DFT results

trigonal YSc2N3 (#164), C substitutional on N (site 3 of 3), 16.7% C substitution by HSE (remark: doubtful) => total magnetization of the cell 0.200 μ_B, largest atomic spin magnetic moment 0.103 μ_B
tetragonal ordered Ge0.5Si2.5N4 (#82), S substitutional on N (next to 1 Ge and 2 Si), 12.5% S substitution by GFN1-xTB (tight binding) (remark: doubtful) => calculated largest energy gap near the Fermi level 1.814 eV
corundum-type In2O3 (R-3c), (0001) surface, 7.3 Å film by PET-MAD-S 1.6 (machine-learned potential) => surface energy σ 1.3 J/m^2
rhombohedral ordered Sn0.2Si0.3Ge0.5 (#160), C substitutional on Ge (site 4 of 5), 20% C substitution by GGA-PBE => a-axis length 3.968 Å, unit-cell edge length c 49.63 Å, average distance from the impurity site to the 4 nearest atoms 2.300 Å, relative variation of the volume per atom -9.967 %
beta-InSe by r2SCAN+D3(BJ) => calculated bandgap energy 0.8 eV [measured: band gap 1.34 eV (single crystal, 17 K, optical absorption edge)]
hexagonal LaCuSi (#194), Ge substitutional on Si, 1/8 substitution by GGA-PBE => electronic DOS in a window of about ±0.4 eV centered on the Fermi energy 0.576 states/eV per atom
monoclinic ordered Sn0.5Si0.5O2 (#3), N substitutional on O (site 5 of 6), 8.33% N substitution by GGA-PBEsol => mean distance between the dopant and the closest atom 1.767 Å
hexagonal TaWS4 (#187), Sb substitutional on Ta, 1/4 substitution by r²SCAN (remark: doubtful) => electronic DOS in a window of about ±0.4 eV centered on the Fermi energy 0.196 states/eV per atom
tetragonal TiNbO4 (#119), (100) face, d_slab = 5.9 Å by r²SCAN => vacuum work function 3.4 eV
trigonal NbWS3Se (#156), neutral missing S atom (site 3 of 3), calculated in a cell of 24 atoms by GFN1-xTB (tight binding) => electronic DOS in a window of about ±0.4 eV centered on the Fermi energy 0.464 states/eV per atom
orthorhombic WP2, (010) face, d_slab = 16.8 Å by GGA-PBE => electronic DOS in a window of about ±0.2 eV centered on the Fermi energy 0.329 states/eV per atom
tetragonal Cd3F2Br4 (#139) by PBE+D4 (remark: doubtful) => directionally averaged hole effective mass (harmonic mean) 1.556 m_0